crystal, space group, system, method, remark, result, measured
Ta2O5, Cmmm, at 1.5 GPa, B3PW91, -, computed min. direct gap 4.468 eV, "Ta2O5 (Amm2) at ambient pressure: band gap = 4.0 eV (powder, diffuse reflectance)"
CdRbKFCl3, Imm2, -, LDA, -, enthalpy of formation -2.00 eV atom⁻¹, -
MnBaGe, P4/nmm, at 3 GPa, PBEsol, -, volume per atom 21.8 Å³/atom, MnBaGe (P4/nmm) at ambient pressure: volume = 26.93 Å³/atom (diffraction)
zinc-blende MgTe, -, "+2% [001] uniaxial strain, lateral dimensions fixed", LAK, -, E_strained − E_unstrained 2.120 meV atom⁻¹; uniaxial tensile stress (negative in compression) 0.979 GPa, -
Nb4Ti, R-3m, -, MACE-MPA-0 (machine-learned potential), -, volume per atom 18.1 Å³/atom, -
GaAs, -, +3.6% [111] uniaxial strain, r²SCAN, -, E_strained − E_unstrained 12.39 meV atom⁻¹; uniaxial tensile stress (negative in compression) 4.833 GPa, -
Al3PAs2, I-4m2, -2% biaxial strain parallel to (001), TPSS, -, E_strained − E_unstrained 6.849 meV atom⁻¹; mean in-plane normal stress in the tension-positive convention -2.476 GPa, -
Ta10SiGe, C2/m, -, LDA, doubtful: it includes the strain energy of another functional's geometry, enthalpy of formation -0.12 eV atom⁻¹, -
Rh3TaTi2, P4/mmm, -, SevenNet-l3i5 (machine-learned potential), -, K0 154 GPa, -
Zn2KCsP2, P-3m1, -, GW (G₀W₀@r²SCAN), -, computed min. direct gap 1.650 eV, -
Ga2Sc2La, I4/mmm, -, PBEsol, -, K0 68 GPa, -
In3CuAs2S2, P-4m2, using the CuIn3P2S2 cell parameters, HSE06, -, computed band gap 0.80 eV, -
AgSF6, Fm-3m, -, r²SCAN, -, enthalpy of formation -1.43 eV atom⁻¹, -
Zn2SnPbTe4, C2/m, -, r²SCAN, -, volume per atom 28.2 Å³/atom, -
Ge7Sn9, P3m1, -, PBEsol, -, polycrystalline shear modulus in the Voigt-Reuss-Hill approximation 27.73 GPa; Hill Young's modulus EH 70.34 GPa; c11 89.49 GPa; c12 35.22 GPa; c13 24.10 GPa; c33 109.6 GPa, -
GeP, P-6m2, -, LDA, -, density of electronic states g(E) within roughly 0.2 eV on either side of the Fermi level 0.422 states/eV per atom; mean magnitude of the group velocity on the Fermi surface 10.91 10⁵ m/s, -
NiCuSb, P4/nmm, using the RhNiSb cell parameters, vdW-DF2, -, density of electronic states g(E) within roughly 0.2 eV on either side of the Fermi level 0.729 states/eV per atom, -
rock-salt ZrN, Fm-3m, "+1.6% biaxial strain in the (110) plane, other dimensions held", PET-MAD-S 1.6 (machine-learned potential), -, E_strained − E_unstrained 9.356 meV atom⁻¹; mean in-plane normal stress in the tension-positive convention 7.518 GPa, -
InAlSi2S6, Cm, +2.4% [100] uniaxial strain, r²SCAN+D3(BJ), -, volume per atom 21.0 Å³/atom, -
In3SiCN3, Pm, -, PBEsol, without LO-TO splitting, maximum zone-center phonon frequency (no LO-TO splitting) 754 cm-1, -
AuB, P4/nmm, using the IrB cell parameters, PBEsol, -, density of electronic states g(E) within roughly 0.2 eV on either side of the Fermi level 0.318 states/eV per atom; Drude plasma energy ħω_p averaged over directions 6.188 eV; ab-plane unscreened plasma frequency 5.285 eV; c-axis Drude plasma frequency 7.681 eV; ρ0λ averaged over transport directions 9.685 10⁻¹⁶ Ω m²; basal-plane resistivity scaling figure of merit (ρ0λ) 14.63 10⁻¹⁶ Ω m², -
Al2W2S5O3, P1, -, r²SCAN, -, volume per atom 15.8 Å³/atom, -
GaBi3O, Pm-3m, -, MS2, -, computed band gap 0.00 eV, -
MnCaF6, R-3, -, r²SCAN, doubtful: it relaxed to a cell whose proportions differ from the given one's by over 8%, magnetic moment per atom 0.38 μB/atom, -
K2SeI4, I4/mmm, +2.25% shear deformation between [001] and [110], r²SCAN, -, lowest optical phonon frequency at Γ (imaginary shown as negative) 31.22 cm-1; one-third of the trace of the high-frequency dielectric tensor 4.077; mean long-wavelength refractive index 2.019, -
Pd3CaSr2Si6, C2/m, -, r²SCAN, doubtful: it relaxed to a cell whose proportions differ from the given one's by over 8%, density of electronic states g(E) within roughly 0.4 eV on either side of the Fermi level 0.258 states/eV per atom, -
Sc3N2, P-3m1, +1% biaxial strain in the (0001) plane, PET-OMat-S (machine-learned potential), -, E_strained − E_unstrained 2.869 meV atom⁻¹; mean in-plane normal stress in the tension-positive convention 3.182 GPa, -
Au2BaP4, Fddd, +1% biaxial strain parallel to (010), HSE06, -, unit-cell edge length a 6.466 angstrom; unit cell dimension b 8.994 angstrom; unit-cell parameter c 22.71 angstrom; density ρ 6.590 g/cm^3; average nearest-neighbor distance ⟨dNN⟩ 2.417 angstrom; shortest Au–neighbor distance in the first coordination shell 2.367 angstrom, "Au2BaP4 (Fddd): a = 6.517, b = 8.867, c = 21.844 Å (293 K, diffraction, on the paper's own axes)"
SnGe6C, Pm, -, PBEsol, -, volume per atom 20.8 Å³/atom, -
AuIrHf4, P4/mmm, +1% [001] uniaxial strain, r²SCAN, -, volume per atom 19.6 Å³/atom, -
Zr2MgN, R-3m, -, LDA, -, volume per atom 17.2 Å³/atom, -
Al2AuPt3Y2, P3m1, -, r²SCAN, -, density ρ 11.08 g/cm^3; average nearest-neighbor distance ⟨dNN⟩ 2.697 angstrom; unit-cell edge length a 4.356 angstrom; unit-cell parameter c 9.246 angstrom; average Au-site bond length (11 nearest neighbors) 2.910 angstrom, -